DFT results

At the HSE level, K4Cr4Te7Se (R3m) shows a computed VBM–CBM gap of 0.5 eV.
At the r2SCAN+rVV10 level, La2Th3 (Immm) shows a computed VBM–CBM gap of 0.0 eV.
Experimentally, BaCu2S2 (α, Pnma) has a band gap of 2.3 eV. At the HSE level, BaCu2S2 (I41/amd) shows a computed VBM–CBM gap of 2.7 eV.
At the r²SCAN level, LiZr2S3 (P3_1) shows a computed VBM–CBM gap of 0.0 eV.
According to HSE, ordered In0.5Al0.5Se (I4/mcm) has a computed VBM–CBM gap of 0.1 eV.
At the r²SCAN level, Mg5Fe3H20 (Cm) shows a computed VBM–CBM gap of 2.2 eV.
At the r2SCAN+rVV10 level, YMgCl4 (P-3m1) shows a computed VBM–CBM gap of 0.7 eV.
At the HSE level, NiCoMnMo4B7N7SeS7Br3Cl3 (P3) shows a computed VBM–CBM gap of 1.1 eV.
According to r2SCAN+U, FeInHf2O6 (P2_1/c) has a computed VBM–CBM gap of 0.9 eV.
At the HSE level, Be2Al6O11 (P-1) shows a computed VBM–CBM gap of 7.9 eV.
At the HSE level, Ge2TcO6 (P2_1/c) shows a computed VBM–CBM gap of 2.9 eV.
Experiment gives CsF (Fm-3m) a band gap of 9.9 eV. According to HSE, rock-salt CsF (Fm-3m) has a computed VBM–CBM gap of 7.3 eV.
At the HSE level, K3MoN3 (Cmcm) shows a computed VBM–CBM gap of 2.2 eV.
According to r²SCAN, Ti6IrCu (Pm-3) has a computed VBM–CBM gap of 0.0 eV.
According to r²SCAN, CaMgRh2O5 (Pbam) has a computed VBM–CBM gap of 1.4 eV.
According to r²SCAN, Y2Zn2TaN5 (P2_1/m) has a computed VBM–CBM gap of 2.1 eV.
According to HSE, Ag2GaIO6 (R-3) has a computed VBM–CBM gap of 0.9 eV.
At the HSE level, LiCu5Al6Te12 (C2) shows a computed VBM–CBM gap of 2.3 eV.
According to r²SCAN, Zr2GeO2 (Amm2) has a computed VBM–CBM gap of 0.0 eV.
According to r2SCAN+rVV10, YAu3P2 (Cmcm) has a computed VBM–CBM gap of 0.0 eV.
At the r2SCAN+rVV10 level, Ba2HgSn (Fm-3m) (remark: without spin-orbit coupling) shows a computed VBM–CBM gap of 0.1 eV.
At the r²SCAN level, Cu3AlO6 (Pmmn) shows a computed VBM–CBM gap of 0.0 eV.
According to HSE06+D3, CsLiMn2P2 (P4/nmm) has a computed VBM–CBM gap of 1.5 eV.
According to r²SCAN, AlB8 (R-3m) has a computed VBM–CBM gap of 0.0 eV.
At the r2SCAN+rVV10 level, BAsO3 (P-1) shows a computed VBM–CBM gap of 4.9 eV.
According to r²SCAN, BaFeCo8Si4 (I4/mcm) has a computed VBM–CBM gap of 0.0 eV.
At the GGA-PBEsol level, BaFe4As4 (P4/mmm) shows a computed VBM–CBM gap of 0.0 eV.
Experimentally, SnO2 (phase not stated) has a band gap of 3.6 eV (bulk, approximate). According to r²SCAN, SnO2 (I4/m) has a computed VBM–CBM gap of 2.6 eV.
At the r2SCAN+U level, Hf2TiO5 (C2/m) shows a computed VBM–CBM gap of 1.4 eV.
According to r²SCAN, Co7Al (P-6m2) has a computed VBM–CBM gap of 0.0 eV.
At the r²SCAN level, Ba3B19O7 (Pmn21) shows a computed VBM–CBM gap of 0.2 eV.
According to r²SCAN, Zr2MnRu (Fm-3m) has a computed VBM–CBM gap of 0.0 eV.